Simulation summary

1. ordered In₀.₃₇₅Al₀.₆₂₅As (P3m1, no. 156): PET-MAD-S 1.6 (machine-learned potential) atomic volume 24.9 Å^3/atom
2. MnP-type iron(III) phosphide: LDA (remark: doubtful) density of states within about 0.2 eV of the Fermi energy 0.273 states/eV per atom
3. ZrReS₃Te (P3m1, no. 156): PBE+D3(BJ) unit-cell parameter a 3.398 Å, c-axis length 12.49 Å, volumetric mass density 6.664 g/cm3, mean nearest-neighbour distance 2.531 Å
4. Pt₇Ni (P2/m, no. 10), (001)-plane biaxial strain: +1%: MACE-MPA-0 (machine-learned potential) atomic volume 15.4 Å^3/atom
5. lanthanum yttriate (LaYO₃) (P3m1, no. 156), uniaxial strain ε = -1.2% along [11̄00]: PBE (remark: without LO-TO splitting) ω_max(Γ) 479 cm^-1
6. Ga2NAs (P-4m2), +1.12% shear strain between [100] and [001]: HSE06 calculated energy gap 0.00 eV
7. LiNbO3-type lithium metatantalate, (0001)-plane biaxial strain: -4.5%: PET-OMat-S (machine-learned potential) atomic volume 10.2 Å^3/atom; vs observed: unstrained LiTaO3 (R3c): volume = 10.56 Å³/atom (diffraction)
8. HfTiVN₃ (I4mm, no. 107), (001)-plane biaxial strain: +2.4%, cell clamped out of plane: PBEsol density of states within about 0.2 eV of the Fermi energy 0.585 states/eV per atom, energy relative to the unstrained structure 25.28 meV per atom, average in-plane stress (tensile positive) 15.95 GPa
9. GeSi₃C₃Sn (P3m1, no. 156), (112̄0)-plane biaxial strain: +1.2%: GFN1-xTB (tight binding) atomic volume 14.2 Å^3/atom
10. alpha-NaFeO2-type lithium selenoindate: r2SCAN atomic volume 21.7 Å^3/atom
11. Ge₃Si₂C (P3m1, no. 156), (112̄0)-plane biaxial strain: +2%, cell clamped out of plane: GFN1-xTB (tight binding) density of states within about 0.2 eV of the Fermi energy 0.143 states/eV per atom, energy relative to the unstrained structure 9.213 meV per atom, average in-plane stress (tensile positive) 3.651 GPa
12. NaScHf2O6 (I-42m): BLYP (remark: doubtful: it includes the strain energy of another functional's geometry) enthalpy of formation -3.32 eV/atom
13. cubic strontium hafnium oxide: GW (G0W0 from PBEsol) calculated energy gap 5.50 eV; vs observed: band gap = 6.1 eV (cubic perovskite)
14. Ti₂HfCN₂ (C2/c, no. 15): BLYP (remark: doubtful: it includes the strain energy of another functional's geometry) E − E(Imm2 ordering) -9.123 meV per atom
15. Cd2TeS (P-4m2): PBE0 calculated energy gap 1.94 eV
16. rock-salt potassium fluoride, at a pressure of 12 GPa: optB88-vdW calculated minimum direct band gap 7.504 eV; vs observed: KF (Fm-3m) at ambient pressure: band gap = 10.9 eV
17. CaZn₂P₂ (P3̄m1, no. 164), (112̄0)-plane biaxial strain: -1.5%: PBEsol calculated energy gap 0.47 eV
18. In₂AlAs₃ (I4̄m2, no. 119), in the In₂AlP₃ lattice: PBEsol lowest Γ-point phonon frequency excluding acoustic modes (imaginary reported as negative) 33.31 cm^-1
19. CaBe2Ge2-type SrPt₂As₂, (100)-plane biaxial strain: -2.4%: WC density of states within about 0.2 eV of the Fermi energy 0.503 states/eV per atom
20. ordered W₀.₅Mo₀.₅O₃ (P4cc, no. 103): PBE0@PBE calculated minimum direct band gap 3.124 eV
21. Ge₂MnSe₄, isolated sheet: LDA magnetic moment per atom 0.38 μB per atom
22. marcasite-type RuTe2 (Pnnm): PBE lowest Γ-point phonon frequency excluding acoustic modes (imaginary reported as negative) 103.3 cm^-1
23. AlB2-type titanium diboride (P6/mmm, no. 191), (112̄0)-plane biaxial strain: -2%: SevenNet-0 (machine-learned potential) energy relative to the unstrained structure 9.802 meV per atom, average in-plane stress (tensile positive) -9.414 GPa
24. 3C-carborundum, uniaxial strain ε = +1.5% along [110]: SevenNet-l3i5 (machine-learned potential) atomic volume 10.6 Å^3/atom; vs observed: unstrained SiC (F-43m): volume = 10.35 Å³/atom (diffraction)